Simulation summary

| compound | symmetry | case | method | remark | computed Eg [eV] | experimental value |
|---|---|---|---|---|---|---|
| CuPb₂As₃ | Cc | ε_biax = +3% in the (010) plane, all other strains zero | DFT-HSE06 | - | 0.00 | - |
| zinc-blende InSb | F4̄3m | under uniaxial strain of +2.4% in the [001] direction, other dimensions fixed | PBE0 | doubtful: the run may have ended in a false, metastable or unconverged electronic or spin state | 0.34 | unstrained InSb (sphalerite, F-43m): band gap = 0.18 eV (at Γ) |
| PdNiAs | P-62m | - | optPBE-vdW | - | 0.00 | - |
| Zr4B2SnGe | P-6m2 | - | DFT-HSE06 | - | 0.00 | - |
| ScIn₄GaN₆ | C2/m | - | DFT-r2SCAN | - | 0.91 | - |
| Pd₂AgGa | P4/mmm | - | SCAN+rVV10 | - | 0.00 | - |
| MgHfZnGa | Pmmm | +2.25% biaxial strain in the (010) plane, other dimensions held | DFT (LDA) | - | 0.00 | - |
| NaKH2 | R3m | - | DFT-HSE06 | - | 3.86 | - |
| ZnIn₂HfO₆ | R3 | same cell size and shape as ZnIn₂GeO₆ | DFT-r2SCAN | - | 2.98 | - |
| BaPb₃O₄ | I4mm | - | PBEsol+D3(BJ) | - | 1.94 | - |
| Cu₂ZnPbTe₄ | I4̄2m | - | DFT-HSE06 | - | 0.00 | - |
| MgHgSn₂As₃P | P1 | - | DFT-HSE06 | - | 0.65 | - |
| SrRh₃Ga₂ | P6/mmm | - | DFT-HSE06 | - | 0.00 | - |
| Al₃PAs₂ | Imm2 | - | B3LYP | - | 2.78 | - |
| MgNi3S4 | P-43m | +3% shear strain between [001] and [110] | DFT-HSE06 | - | 0.00 | - |
| InTaO₄ | Cmmm | ε_biax = +4.5% in the (001) plane, all other strains zero | DD-RSH-CAM | - | 4.66 | - |
| ZnSe | P3m1 | same cell size and shape as ZnS | DFT-HSE06 | - | 3.05 | ZnSe (F-43m): band gap = 2.7 eV (p-type) |
| Ge₂Sc | Fmmm | - | HISS | - | 0.00 | Ge2Sc (Cmcm): band gap = 0 eV (a metal, no gap) |
| Co3Al2Ge2 | Immm | -1% biaxial strain in the (100) plane | DFT-r2SCAN | - | 0.00 | - |
| Mg3GeO | Pm-3m | - | DFT-PBEsol | - | 0.00 | - |
| Zr₃Nb₃Ir₂ | Pmm2 | same cell size and shape as Ti₃Nb₃Ir₂ | DFT-HSE06 | - | 0.00 | - |
| MgO | Fm-3m | - | DFT-HSE06 | - | 6.58 | band gap = 7.8 eV (magnesia) |
| Cd₄S₃Se | I4/mmm | - | DFT-HSE06 | - | 0.84 | - |
| GaAl₂As₂Sb | I4̄m2 | - | WC | - | 0.87 | - |